monoclinic Cl4I2ReTl2 [C2/m]
functional: r2SCAN+rVV10
average Bader charge of Tl: 0.73 e
average Bader charge of Re: 1.56 e
average Bader charge of I: -0.34 e
average Bader charge of Cl: -0.58 e

triclinic C16H21NOTi [P-1]
functional: r2SCAN+rVV10
average Bader charge of N: -1.30 e
average Bader charge of H: 0.03 e
average Bader charge of Ti: 1.92 e
average Bader charge of C: -0.01 e
average Bader charge of O: -1.17 e

tetragonal V-Rh-Zn compound VRhZn [P4/nmm]
functional: DFT (r2SCAN)
bare plasma frequency ω_pl: 2.66 eV
root-mean-square Fermi velocity: 2.91 ×10⁵ m/s
ρ·λ: 23.8 ×10⁻¹⁶ Ω m²
minimum plasma frequency: 1.41 eV
maximum plasma frequency: 3.10 eV
resistivity scaling figure of merit ρλ for the best axis: 16.8 ×10⁻¹⁶ Ω m²

tetragonal Cl2F2MnRb2 [I4/mmm]
functional: r2SCAN+U
minimum manganese–fluorine bond distance d_min: 2.23 angstrom
minimum manganese–chlorine bond distance d_min: 2.50 angstrom
minimum rubidium–fluorine bond distance d_min: 3.00 angstrom

SiSb2 [Pbam]
functional: r2SCAN+rVV10
CBM effective mass: 0.39 mₑ

HgNiF2 [Fdd2]
functional: hybrid DFT (HSE06)
computed smallest direct gap: 1.62 eV
computed E_gap with SO coupling: 1.37 eV

orthorhombic lanthanum nickel boride (LaNi12B6) [Cmc2_1]
functional: DFT (r2SCAN)
real part of the dielectric function at 633 nm: -3.9
dielectric loss factor ε″ at 633 nm wavelength: 19

Cs2SeI [I4/mmm]
functional: r2SCAN+rVV10
electric field gradient (EFG) V_zz at cesium nuclei: -4.26 ×10²¹ V/m²
(V_xx − V_yy)/V_zz at the Cs site: 0.12
abs(C_Q) for Cs: 0.353 MHz
highest pure quadrupole resonance frequency of cesium: 0.076 MHz
electric field gradient (EFG) V_zz at selenium nuclei: 63.3 ×10²¹ V/m²
(V_xx − V_yy)/V_zz at the Se site: 0.00

BaWF7 [P21/c]
functional: r2SCAN+U
spin splitting between the valence band edges: 1.31 eV
energy separation between the spin-up and spin-down conduction band minima: 0.48 eV

triclinic F3O3V2 [P1]
functional: r2SCAN+U
E above hull: 13 meV/atom
density ρ: 3.46 g/cm^3

monoclinic Pd-Au-In compound PdAu6In2 [C2/m]
functional: DFT (r2SCAN)
abs(C_Q) for In: 38.0 MHz
highest pure quadrupole resonance frequency of indium: 6.25 MHz

hexagonal zirconium beryllium germanide (ZrBeGe) [P6_3/mmc]
functional: DFT (r2SCAN)
abs(C_Q) for Be: 0.117 MHz
highest pure quadrupole resonance frequency of beryllium: 0.059 MHz
electric field gradient (EFG) V_zz at germanium nuclei: 1.87 ×10²¹ V/m²
(V_xx − V_yy)/V_zz at the Ge site: 0.00
abs(C_Q) for Ge: 8.87 MHz
highest pure quadrupole resonance frequency of germanium: 1.48 MHz

tetragonal barium zinc phosphide (BaZnP2) [I4/mmm]
functional: DFT (r2SCAN)
width of the energy range where the principal components of Re ε differ in sign: 1.43 eV
mean imaginary dielectric constant ε₂ due to interband transitions at wavelengths of 800 to 2500 nm: 4.7

monoclinic ordered Ba3AsI0.5Br1.5 [C2/m]
functional: r2SCAN+rVV10
PDOS(E_F) of barium 5d orbitals per eV per atom of Ba: 0.64
PDOS(E_F) of arsenic 4s orbitals per eV per atom of As: 0.001
PDOS(E_F) of arsenic 4p orbitals per eV per atom of As: 0.052
PDOS(E_F) of iodine 5p orbitals per eV per atom of I: 0.028
PDOS(E_F) of bromine 4p orbitals per eV per atom of Br: 0.024

tetragonal La-Ni-Ga compound LaNiGa3 [I-4m2]
functional: DFT (r2SCAN)
real part of the dielectric function at 633 nm: 5.1
dielectric loss factor ε″ at 633 nm wavelength: 17

monoclinic thallium protactinium bromide (Tl2PaBr6) [P2_1/c]
functional: r2SCAN+rVV10
spacing between the uppermost valence band and the next one of like spin: 0.00 eV
E_VBM − E_VBM(opposite spin): 2.01 eV

rhombohedral As8Te3 [R-3m]
functional: r2SCAN+rVV10
bare plasma frequency ω_pl: 1.47 eV
root-mean-square Fermi velocity: 5.43 ×10⁵ m/s
ρ·λ: 131 ×10⁻¹⁶ Ω m²
minimum plasma frequency: 1.26 eV
maximum plasma frequency: 1.56 eV
resistivity scaling figure of merit ρλ for the best axis: 119 ×10⁻¹⁶ Ω m²

monoclinic lithium actinium chromium oxide (LiAc3Cr2O9) [C2]
functional: r2SCAN+U
E above hull: 0.0 meV/atom
density ρ: 8.62 g/cm^3
DFT+SOC formation energy: -3.047 eV/atom

rhombohedral potassium sodium indium fluoride (KNa2InF6) [R3]
functional: r2SCAN + spin-orbit coupling
SOC-induced valence-band spin splitting: 6 meV
conduction band spin-splitting energy: 0.00 meV

orthorhombic cesium rubidium magnesium iodide (Cs2RbMgI5) [Immm]
functional: r2SCAN+rVV10
formation energy: -1.5 eV/atom

trigonal cesium technetium fluoride (Cs2TcF6) [P-3m1]
functional: DFT (r2SCAN)
volume per atom: 19 Å³/atom
experiment: volume = 18.66 Å³/atom (200 K, diffraction)

rhombohedral IO6Sr2Tl [R3]
functional: r2SCAN shifted to the HSE06 gap
direct absorption edge (α = 1 μm⁻¹): 3.84 eV
computed E_onset − E_g: 0.17 eV
direct absorption edge (α = 10 μm⁻¹): 3.95 eV
α at 589 nm (direct transitions only): 0.00 per μm
ideal solar cell efficiency for a 0.5 μm thick absorber with direct absorption only: 0.2 %

YbFe6Ge6 [P6/mmm]
functional: DFT (r2SCAN)
formation energy: -0.2 eV/atom

orthorhombic AgBrHgS [Pmma]
functional: hybrid DFT (HSE06)
computed smallest direct gap: 2.69 eV
computed E_gap with SO coupling: 2.37 eV
computed minimum direct band gap with spin-orbit coupling: 2.65 eV

tetragonal Y-Pd-Ag compound Y3Pd2Ag [P4/mmm]
functional: DFT (r2SCAN)
minimum yttrium–palladium bond distance d_min: 3.02 angstrom
minimum yttrium–silver bond distance d_min: 3.13 angstrom

Ti2Pd9Zn [P4/mmm]
functional: DFT (r2SCAN)
minimum titanium–palladium bond distance d_min: 2.67 angstrom
shortest Pd–Pd distance: 2.73 angstrom
minimum palladium–zinc bond distance d_min: 2.76 angstrom

YIrZn [P-62m]
functional: DFT (r2SCAN)
electronic density of states at the Fermi level N(E_F): 0.44 per eV per atom

triclinic Co2F8SbSr [P-1]
functional: r2SCAN+U
mean Bader atomic volume of strontium: 15.8 Å³
mean Bader atomic volume of cobalt: 12.2 Å³
mean Bader atomic volume of antimony: 15.0 Å³
mean Bader atomic volume of fluorine: 13.8 Å³

yaroshevskite (Cl2Cu9O18V4)
functional: r2SCAN shifted to the HSE06 gap
refractive index at 589 nm for light polarized at 58° to b: 2.15
n (λ = 589 nm, E at 30° to a): 2.25
principal index of refraction at λ = 589 nm with vibration direction 31° from c: 2.38

tetragonal Fe-Ir-Pt compound Fe6IrPt [P4/mmm]
functional: DFT (r2SCAN)
bare plasma frequency ω_pl: 5.47 eV
root-mean-square Fermi velocity: 5.13 ×10⁵ m/s
ρ·λ: 11.4 ×10⁻¹⁶ Ω m²
minimum plasma frequency: 5.36 eV
maximum plasma frequency: 5.68 eV
resistivity scaling figure of merit ρλ for the best axis: 9.40 ×10⁻¹⁶ Ω m²

rhombohedral cerium uranium oxide (Ce3UO8) [R-3m]
functional: r2SCAN+U
5f-projected electron count per U site in the occupied bands: 2.5
mean energy of the filled uranium 5f states measured from the Fermi level: -2.89 eV
2p-projected electron count per O site in the occupied bands: 4.7
mean energy of the filled oxygen 2p states measured from the Fermi level: -3.94 eV

rhombohedral ordered Zr0.5Ti0.5C [R-3m]
functional: DFT (r2SCAN)
computed energy band gap: 0.0 eV